| formula | symmetry | system | method | remark | result | measured |
|---|---|---|---|---|---|---|
| Hf7N8Nb | Fm-3m | - | DFT-r2SCAN | - | formation energy per atom -1.8 eV/atom | - |
| sulvanite-type Cu3Se4Ta(100) slab | P-43m | - | DFT-r2SCAN | - | IP 4.7 eV | - |
| AsSbTe3 | C2/m | - | r2SCAN+rVV10 | - | bulk modulus B 25 GPa | - |
| BiCuSe2(001) slab | Pnma | - | r2SCAN+rVV10 | - | IP 5.2 eV | - |
| AsRh3Se7 | R3 | - | r2SCAN+rVV10 | - | magnetic moment 0.0 Bohr magnetons per atom | - |
| Mo3Si4Y2 | P21/c | - | DFT (LDA) | - | crystallographic density Dx 6.62 g/cm3; formation energy ΔEcp relative to the most competing phases -75 meV atom⁻¹; electronic density of states at the Fermi level N(EF) 0.39 per eV per atom | - |
| ordered Mg0.25Zn0.75O | Cm | - | r2SCAN+rVV10 | - | magnetic moment 0.0 Bohr magnetons per atom | - |
| Sc5Ru | C2/m | no spin | r2SCAN+rVV10 | - | mean atomic volume 22 Å³/atom | - |
| AsSc4Te3(10-10) slab | P63/mmc | - | DFT-r2SCAN | on (10−10), with the saddle 0.30 eV below the gas | DFT-r2SCAN reaction barrier for H2O dissociation starting from the free molecule and clean surface 0.00 eV | - |
| Ir2TiV | Cmcm | - | DFT-r2SCAN | - | bulk modulus B 253 GPa | - |
| CuKSn3(116) slab | I4mm | - | DFT-r2SCAN | - | surface energy σ 0.5 J/m^2 | - |
| Cu2GeSTe2 | Imm2 | - | r2SCAN+rVV10 | - | crystallographic density Dx 5.76 g/cm3; formation energy ΔEcp relative to the most competing phases 57 meV atom⁻¹; crystal binding energy relative to isolated atoms 3.56 eV/atom; electronic density of states at the Fermi level N(EF) 0.21 per eV per atom | - |
| BaCuSb2(001) slab | Cmcm | - | r2SCAN+rVV10 | - | surface energy σ 0.5 J/m^2 | - |
| C3Cr2Nb2(10-17) slab | R-3m | - | DFT-r2SCAN | - | molecular H2O adsorption energy (DFT, r2SCAN) -0.69 eV | - |
| Mn7Mo8O48RhSr16 | P1 | - | r2SCAN+U | - | formation energy per atom -2.6 eV/atom | - |
| 6H-CSi | - | Cu substituting for Si (CuSi) | r2SCAN, against HSE06's band edges | - | donor ionisation energy (EC − ED) 2.40 eV; energy separation between the deepest defect level and the nearest band edge 1.40 eV | - |
| Nb5Ru(010) slab | Cmmm | - | DFT-r2SCAN | - | molecular N2 adsorption energy (DFT, r2SCAN) -2.70 eV | - |
| α-O8V2Zn3 | - | - | DFT-r2SCAN | - | surface V_O formation energy 3.27 eV | - |
| Ba2Cu3S6V | C2/c | - | DFT-HSE06 | - | magnetic moment 0.0 Bohr magnetons per atom | - |
| N3ScW | R3c | - | a fit to the RPA's screening (on r2SCAN's bands) | - | inverse range of the dielectric screening 1.45 Å⁻¹ | - |
| Na2O7W2 | Cmc21 | - | DFT-HSE06 | - | mean atomic volume 13 Å³/atom | Na2O7W2 (Cmce): volume 14.36 Å³/atom (diffraction) |
| Ag2MgSiTe4 | I-4 | - | DFT-r2SCAN | - | formation energy per atom -0.3 eV/atom | - |
| CdPtZr | P63/mmc | - | DFT-HSE06 | - | theoretical band gap Eg 0.0 eV | - |
| ordered CuAlTe1.5Se0.5 | C2 | - | DFT-HSE06 | - | theoretical minimum direct band gap 2.03 eV; theoretical E_gap with SO coupling 1.87 eV | - |